Computed values

SevenNet-0 (machine-learned potential) predicts that Al substituting for Si (site 1 of 2) in HfZrSi2O8 (I-4m2) (1 in 6) has a substitution energy of 2.23 eV.
PET-OMat-S+D3(BJ) (machine-learned potential) gives KNaH2SeS (Pm) a volume of 21.2 Å³/atom.
PBE predicts that a neutral rhenium monovacancy in WReO6 (P4/mmm) (32-atom cell) has a mean outward shift of the defect site's first shell of neighbours of 0.066 Å and a largest shift of a host atom of 0.231 Å.
LDA predicts that a (001)-oriented surface of altaite (PbTe) (19.7 Å film) has an ionization energy of 5.03 eV. In experiments on PbTe (Fm-3m), the ionisation energy is 5 eV (photoemission threshold).
PET-MAD-S 1.6 (machine-learned potential) predicts that a neutral iridium monovacancy in skutterudite IrSb3 (32-atom cell, Sb-rich) has a defect formation energy of 1.97 eV.
rev-vdW-DF2 predicts that Sn2AsBr (Pmn21) has a mean electron mass of 0.22 m_e.
PBE+D3(BJ) predicts that a bismuth substitutional on sulfur (site 3 of 4) in W3MoS4Se4 (P3m1) (1 in 12) has a substitution energy of 2.92 eV.
PBE predicts that a neutral Si vacancy (site 1 of 2) in GeSi2N4 (Cc) (28-atom cell) has a mean outward shift of the defect site's first shell of neighbours of 0.185 Å and a largest shift of a host atom of 0.277 Å.
PW91 gives the (110) surface of fluorite-type CoSi2 (Fm-3m) (9.4 Å film) (remark: doubtful: it includes the strain energy of another functional's geometry) a surface energy of 1.67 J/m2.
PET-OMat-S (machine-learned potential) predicts that Pb6SeS5 (C2/m) (remark: without LO-TO splitting) has a top optical phonon of 212 cm-1.
r2SCAN gives a neutral Cu vacancy in CuBS2 (I-42d) (32-atom cell, from the pure elements) a defect formation energy of 0.65 eV.
PBE gives PtPdGeSi (P21/m) a density of states within about 0.2 eV of the Fermi level of 0.263 states/eV per atom.
PBEsol gives Ag2CuAl (P3m1) a bulk modulus of 122 GPa.
r2SCAN predicts that Se substituting for As (site 8 of 8) in Sc3B5As8 (Pm) (1 in 16) (remark: doubtful: it includes the strain energy of another functional's geometry) has a substitution energy of -0.66 eV.
PBEsol predicts that Rh has a volume of 13.6 Å³/atom. As measured, Rh (Fm-3m) has a volume of 13.75 Å³/atom (diffraction).
r2SCAN+rVV10 gives tetragonal WO3(100) (P4/ncc) (7.9 Å film) an electron affinity of 6.50 eV. When WO3 (P21/c) is measured, the electron affinity is 6.4 eV.
PBE gives Al2GaAs3 (Imm2) a volume of 23.7 Å³/atom.
r2SCAN predicts that ScAlN2(110) (P4/mmm) (8.6 Å film) (remark: doubtful: it includes the strain energy of another functional's geometry) has a surface energy of 1.09 J/m2.
PBEsol gives delafossite AgGaO2(10-10) (R-3m) (3.5 Å film) a surface energy of 1.73 J/m2.
rVV10 predicts that a two-dimensional crystal of VCrP2Se8 (C2) (1 layer) has a cleavage energy of 0.36 J/m2.
HSE06@PBE gives the (100) surface of K2PtH4 (I4/mmm) (14.2 Å film) a calculated band gap of 3.65 eV.
MACE-MPA-0 (machine-learned potential) gives a neutral copper monovacancy in Ba2CuO2Cl (R-3m) (24-atom cell, from the pure elements) a defect formation energy of 1.01 eV.
PBE gives AgInTe2 (P-4m2) a volume of 35.4 Å³/atom. Experimentally, AgInTe2 (I-42d) has a volume of 33.02 Å³/atom (diffraction).
r2SCAN predicts that Pt4RuIrNi2Si8 (Cm) (remark: doubtful: it includes the strain energy of another functional's geometry) has an energy of mixing from Pt2IrNiSi4 and Pt2RuNiSi4 in the Pm structure of 0.312 meV/atom.